{"compound": "Na4CdP2", "space_group": "R-3m", "method": "r2SCAN", "formation energy [eV/atom]": -0.5}
{"compound": "Cs₂HfS₃", "space_group": "C2/m", "method": "r2SCAN", "formation energy [eV/atom]": -1.7}
{"compound": "KTiF₄", "space_group": "P4/mmm", "method": "HSE06+D3", "formation energy [eV/atom]": -3.4}
{"compound": "NaBF4", "space_group": "I41/a", "method": "r2SCAN", "formation energy [eV/atom]": -3.2, "experiment": "NaBF4 (Cmcm): formation enthalpy = -1845 kJ/mol (298 K, Kubaschewski's thermochemical tables)"}
{"compound": "PbLa₂MnO₆", "space_group": "Fm3̄m", "method": "r2SCAN+U", "formation energy [eV/atom]": -2.4}
{"compound": "PbTiMoO₆", "space_group": "P3", "method": "r2SCAN", "formation energy [eV/atom]": -2.4}
{"compound": "CsRb2UF7", "space_group": "P4/mbm", "method": "r2SCAN", "formation energy [eV/atom]": -3.4}
{"compound": "Mg2CoO3", "space_group": "Immm", "method": "r2SCAN", "formation energy [eV/atom]": -2.3}
{"compound": "RaSrLuTaO₆", "space_group": "R3", "method": "r2SCAN", "formation energy [eV/atom]": -3.4}
{"compound": "Na₃Co₂FeO₆", "space_group": "C2/m", "method": "r2SCAN", "formation energy [eV/atom]": -1.6}
{"compound": "TlBa₂TaO₆", "space_group": "Fm3̄m", "method": "r2SCANh", "formation energy [eV/atom]": -2.7}
{"compound": "TlNO2", "space_group": "P3121", "method": "r2SCAN+rVV10", "formation energy [eV/atom]": -0.5, "experiment": "TlNO2 (cubic, Pm-3m): formation enthalpy = -142 kJ/mol, or -0.368 eV/atom (298 K)"}
{"compound": "Zr2Ti3SiSb3", "space_group": "P63/mcm", "method": "r2SCAN+rVV10", "formation energy [eV/atom]": -0.7}
{"compound": "AlO(OH)", "space_group": "R3m", "system": "no spin", "method": "r2SCAN+rVV10", "formation energy [eV/atom]": -2.5, "experiment": "AlO(OH) (boehmite, Cmcm): formation enthalpy = -995.5 kJ/mol (298.15 K)"}
{"compound": "CsCu₂F₇", "space_group": "P4/mmm", "method": "r2SCAN", "formation energy [eV/atom]": -2.0}
{"compound": "BeTiN₂", "space_group": "I4̄2d", "method": "r2SCANh", "formation energy [eV/atom]": -1.4}